Computed values

At the PET-OMat-S (machine-learned potential) level, NaLi3Cl4 [Pm-3m] shows a volume per atom of 18.8 Å^3/atom. According to PBE, CdSnAs2 [I-42d] (on the lattice of CdGeAs2) has a computed E_gap of 0.00 eV. When unstrained CdSnAs2 (I-42d) is measured, the band gap is 0.26 eV.